{"compound": "ZnGa2GeN4", "space_group": "Pmn21", "method": "r2SCAN", "computed band gap [eV]": 2.27, "expt.": "ZnGa2GeN4 (alloy, P63mc): band gap 3.02 eV"}
{"compound": "Na2WO4 (sodium tungstate)", "space_group": "Fd-3m", "method": "r2SCANh", "computed band gap [eV]": 6.67}
{"compound": "KWSbO6", "space_group": "Ima2", "method": "TASK", "computed band gap [eV]": 3.87}
{"compound": "Ba3Sc2WO9", "space_group": "P-3m1", "method": "r2SCANh", "computed band gap [eV]": 3.73}
{"compound": "InAl2N3", "space_group": "Cmc21", "method": "DD-r2SCANH with spin-orbit coupling", "computed band gap [eV]": 4.13}
{"compound": "Na2SeO4", "space_group": "P21/c", "method": "HSE06", "computed band gap [eV]": 3.60}
{"compound": "Ag2MgSiTe4", "space_group": "I-42m", "method": "DD-RSH-CAM with spin-orbit coupling", "computed band gap [eV]": 1.46}
{"compound": "Na2ZnSiTe4", "space_group": "I-42m", "method": "r2SCAN+rVV10", "computed band gap [eV]": 0.77}